First-principles data

MS2 run on NbO [Pm-3m] finished: density of states within about 0.2 eV of the Fermi level = 0.349 states/eV per atom
r²SCAN+rVV10 run on WMo5Pt2 [P-4m2] finished: density of states within about 0.2 eV of the Fermi level = 0.891 states/eV per atom
DFT-PBE run on cubic Li₃Au [Fm-3m, #225], +3% [001] uniaxial strain, lateral dimensions fixed finished: density of states within about 0.2 eV of the Fermi level = 0.333 states/eV per atom, mean Fermi velocity = 7.370 10⁵ m/s, energy relative to the unstrained cell = 1.609 meV/atom, uniaxial stress, positive in tension = 1.049 GPa
DFT-PBEsol run on body-centered cubic Mo, +3% [111] uniaxial strain, lateral dimensions fixed finished: density of states within about 0.2 eV of the Fermi level = 0.625 states/eV per atom, mean Fermi velocity = 7.908 10⁵ m/s, Drude plasma energy (mean over directions) = 8.511 eV, Drude plasma energy (in the basal plane) = 8.492 eV, Drude plasma energy (along c) = 8.548 eV, resistivity times mean free path, ρλ (mean over directions) = 6.120 10⁻¹⁶ Ω m² [measured: Mo (Im-3m): product of resistivity and mean free path = 7.7 10⁻¹⁶ Ω m² (film, 295 K, by Fuchs' model, Fuchs-Sondheimer fit of resistivity against thickness); unstrained Mo (Im-3m): plasma energy = 7.46 eV (Drude fit by eye to infrared optical constants), plasma energy = 7.2 eV (295 K, Drude fit), plasma energy = 5.78 eV (from infrared Drude fit, optical)]
DFT (LDA) run on CsCl-type LaCd [Pm-3m], at 2 GPa finished: density of states within about 0.2 eV of the Fermi level = 1.208 states/eV per atom, mean Fermi velocity = 3.692 10⁵ m/s, shear modulus (Hill average) = 17.89 GPa, Young's modulus (Hill average) = 49.09 GPa, elastic constant C11 = 69.69 GPa, elastic constant C12 = 60.88 GPa
r²SCAN+rVV10 run on cubic AgZn [Fd-3m, #227], same cell size and shape as LiZn finished: density of states within about 0.2 eV of the Fermi level = 0.220 states/eV per atom, mean Fermi velocity = 15.25 10⁵ m/s
DFT (r2SCAN) run on tetragonal In [I4/mmm, #139], 1 GPa finished: density of states within about 0.2 eV of the Fermi level = 0.414 states/eV per atom, mean Fermi velocity = 15.93 10⁵ m/s, Drude plasma energy (mean over directions) = 10.99 eV, Drude plasma energy (in the basal plane) = 11.17 eV, Drude plasma energy (along c) = 10.63 eV, resistivity times mean free path, ρλ (mean over directions) = 7.001 10⁻¹⁶ Ω m² [measured: In (I4/mmm) at ambient pressure: plasma energy = 10.9 eV (unrestricted Drude plus two-Lorentz fit)]
DFT-PBEsol run on TiO [P-6m2] (remark: doubtful) finished: density of states within about 0.2 eV of the Fermi level = 0.032 states/eV per atom
DFT (r2SCAN) run on tetragonal AgAuI₂ [I4/mcm, #140] finished: density of states within about 0.2 eV of the Fermi level = 0.488 states/eV per atom
DFT (r2SCAN) run on fcc Li finished: density of states within about 0.2 eV of the Fermi level = 0.458 states/eV per atom, mean Fermi velocity = 8.790 10⁵ m/s, Drude plasma energy (mean over directions) = 6.890 eV, resistivity times mean free path, ρλ (mean over directions) = 9.645 10⁻¹⁶ Ω m² [measured: Li (Im-3m): plasma energy = 6.4 eV (by fitting optical data)]
DFT (LDA) run on TiMoCu2 [P4mm] finished: density of states within about 0.2 eV of the Fermi level = 1.008 states/eV per atom, mean Fermi velocity = 2.269 10⁵ m/s
revPBE run on γ-TiAl [P4/mmm], -1.5% biaxial strain in the (001) plane finished: density of states within about 0.2 eV of the Fermi level = 0.907 states/eV per atom, mean Fermi velocity = 3.749 10⁵ m/s, energy relative to the unstrained cell = 4.028 meV/atom, mean in-plane stress, positive in tension = -2.777 GPa
PBEsol+SOC run on orthorhombic CaGe [Cmcm, #63] finished: density of states within about 0.2 eV of the Fermi level = 0.442 states/eV per atom
DFT (r2SCAN) run on tetragonal HfNbCSi [P4/mmm, #123] finished: density of states within about 0.2 eV of the Fermi level = 0.422 states/eV per atom, mean Fermi velocity = 5.245 10⁵ m/s
r²SCAN+rVV10+SOC run on trigonal WTaN₂ [P3m1, #156] finished: density of states within about 0.2 eV of the Fermi level = 0.733 states/eV per atom, mean Fermi velocity = 2.649 10⁵ m/s
DFT-PBE run on orthorhombic RePt [Pmma, #51] finished: density of states within about 0.2 eV of the Fermi level = 0.922 states/eV per atom, mean Fermi velocity = 3.514 10⁵ m/s, shear modulus (Hill average) = 132.7 GPa, Young's modulus (Hill average) = 349.3 GPa, Poisson's ratio (Hill average) = 0.316, longitudinal speed of sound in a polycrystal = 4.845 km/s